BaGaSiH (P3m1); PBEsol (remark: without LO-TO splitting); top zone-centre optical mode: 1136 cm⁻¹
Si2N2O (Cmc21); PET-OMAD-S (machine-learned potential) (remark: without LO-TO splitting); top zone-centre optical mode: 1056 cm⁻¹
B2 ZnY; PET-OMat-S (machine-learned potential) (remark: without LO-TO splitting); top zone-centre optical mode: 137 cm⁻¹
TaNbN (P4/nmm); PET-OMat-S (machine-learned potential) (remark: without LO-TO splitting); top zone-centre optical mode: 576 cm⁻¹
B2NP (I-42d, No. 122); SevenNet-0 (machine-learned potential) (remark: without LO-TO splitting); top zone-centre optical mode: 904 cm⁻¹
WPdSi (F-43m, No. 216); PBEsol (remark: without LO-TO splitting); top zone-centre optical mode: 257 cm⁻¹
MoTaW2 (P4mm, No. 99); r2SCAN (remark: without LO-TO splitting); top zone-centre optical mode: 252 cm⁻¹
AgCuTi (P3m1, No. 156); PET-OMat-S (machine-learned potential) (remark: without LO-TO splitting); top zone-centre optical mode: 237 cm⁻¹
rock-salt NbC (Fm-3m), +0.8% biaxial strain in the (111) plane; PBEsol (remark: without LO-TO splitting); top zone-centre optical mode: 531 cm⁻¹; vs experiment: unstrained NbC (Fm-3m): zone-centre TO phonon = 17 THz (zone-centre optical mode, TO and LO not distinguished)
WMoC (P3m1, No. 156); PBEsol (remark: without LO-TO splitting); top zone-centre optical mode: 636 cm⁻¹
zinc-blende aluminium arsenide (F-43m, No. 216), uniaxial strain ∥ [111]: -3%; PBEsol (remark: without LO-TO splitting); top zone-centre optical mode: 364 cm⁻¹; vs experiment: unstrained AlAs (zinc blende, F-43m): highest zone-centre phonon = 363 cm⁻¹ (Raman)
A15 trivanadium silicide (Pm-3n, No. 223); PBEsol (remark: without LO-TO splitting); top zone-centre optical mode: 352 cm⁻¹
hcp yttrium (P6_3/mmc, No. 194); PBEsol (remark: without LO-TO splitting); top zone-centre optical mode: 156 cm⁻¹
BaBe2N2 (I4/mcm, No. 140); PBEsol (remark: without LO-TO splitting); top zone-centre optical mode: 1011 cm⁻¹
thallium bismuth diselenide (TlBiSe2) (I4/mcm, No. 140); PET-OMAD-S (machine-learned potential) (remark: without LO-TO splitting); top zone-centre optical mode: 142 cm⁻¹
Al3As2Sb (I-4m2, No. 119); LDA (remark: without LO-TO splitting); top zone-centre optical mode: 372 cm⁻¹
galena (lead monosulfide); LDA (remark: without LO-TO splitting); top zone-centre optical mode: 79 cm⁻¹; vs experiment: highest zone-centre phonon = 65.04 cm⁻¹ (300 K, zone-centre TO phonon)
B1 titanium(IV) carbide; MEAM (force field) (remark: without LO-TO splitting); top zone-centre optical mode: 695 cm⁻¹
CsK2P (Fm-3m, No. 225); PBEsol (remark: without LO-TO splitting); top zone-centre optical mode: 124 cm⁻¹
MgZnSe2 (R3m); PBE (remark: without LO-TO splitting); top zone-centre optical mode: 284 cm⁻¹
cubic lanthanum dihydride; LDA (remark: without LO-TO splitting); top zone-centre optical mode: 983 cm⁻¹
full-Heusler TiNi2Sn, at 4 gigapascals; PBEsol (remark: without LO-TO splitting); top zone-centre optical mode: 227 cm⁻¹
ZrIr2Zn (Fm-3m, No. 225); PBEsol (remark: without LO-TO splitting); top zone-centre optical mode: 218 cm⁻¹
RhPtAgAl3 (P4mm); PET-OMat-S (machine-learned potential) (remark: without LO-TO splitting); top zone-centre optical mode: 332 cm⁻¹